Computed values

formula  symmetry  system  experiment  theory  result
C16 Zr2Ni  -  (112) face, spin polarization neglected  -  r2SCAN  surface energy 1.9 J/m²
orthorhombic Fe3(BO3)2  #58  -  -  r2SCAN+U  bulk modulus 144 GPa
KZr2S3  P-3m1  -  -  r2SCAN  bulk modulus 75 GPa
tetragonal BaAg2O2  #141  (100) face  -  r2SCAN+rVV10  surface energy 0.7 J/m²
KThPt4  R-3m  -  -  r2SCAN  volume 20 Å³ per atom
orthorhombic FeNi7N  #51  -  -  r2SCAN  shear modulus 72 GPa; Young's modulus 193 GPa
orthorhombic Si7C7H4  #38  -  -  r2SCAN+rVV10  magnetic moment 0.0 μB per atom
rhombohedral Cu3Sc4O8  #166  (20-25) face  -  r2SCAN  surface energy 1.0 J/m²
orthorhombic Zr6Ge2Si9P  #63  -  -  r2SCAN  density 5.27 g/cm³; energy above competing phases 35 meV/atom; cohesive energy 5.54 eV/atom; states at Fermi level 0.18 per eV per atom
orthorhombic Cu2PdPtO4  #58  -  -  r2SCAN  density 8.76 g/cm³; energy above competing phases -5 meV/atom; cohesive energy 4.31 eV/atom
orthorhombic ordered BaTe0.5Se2.5  #59  -  -  HSE06  theoretical band gap 1.9 eV
B20 RuGe  #198  -  -  r2SCAN  density 10.09 g/cm³; energy above competing phases 7 meV/atom; cohesive energy 5.35 eV/atom
ZrTaGa4  Pmma  -  -  r2SCAN  magnetic moment 0.0 μB per atom
LiHfPtAl  F-43m  -  -  r2SCAN  volume 16 Å³ per atom
monoclinic Mg2MoN3  #12  -  -  r2SCAN  magnetic moment 0.0 μB per atom
tetragonal GdAg8Hg16Ga7S32  #111  -  -  r2SCAN  shear modulus 15 GPa; Young's modulus 43 GPa
ahrensite (Fe2SiO4)  -  -  shear modulus = 73.6 GPa (ultrasonic interferometry); Fe2SiO4 (Pnma): Young's modulus = 141 GPa (296 K, from the bulk modulus and Poisson's ratio measured by Chung)  r2SCAN+U  shear modulus 70 GPa; Young's modulus 187 GPa
tetragonal NbGaAlGe  #119  -  -  r2SCAN  shear modulus 57.2 GPa; Young's modulus 150 GPa
monoclinic Be2AlGeSiN5  #9  boron at the silicon position  -  r2SCAN, against HSE06's band edges  defect's acceptor level, above the valence-band top 1.01 eV; defect's deepest level, from the nearer band edge 1.01 eV
trigonal MgGaS2Cl  #164  -  -  r2SCAN  formation energy -1.4 eV per atom
monoclinic SrLa2Ga2ZrN6  #9  -  -  r2SCAN+rVV10  density 6.35 g/cm³; energy above competing phases 91 meV/atom; cohesive energy 5.51 eV/atom
trigonal SrBeSbH  #156  -  -  r2SCAN  magnetic moment 0.0 μB per atom
trigonal ordered MgTe0.25Se0.75  #164  hydrogen interstitial  -  the study of a defect (r2SCAN+rVV10, against HSE06's band edges)  defect's formation energy in mid-gap, under the growth that favours it 2.23 eV
triclinic LaFeGe2  #2  -  -  r2SCAN  shear modulus 43 GPa; Young's modulus 109 GPa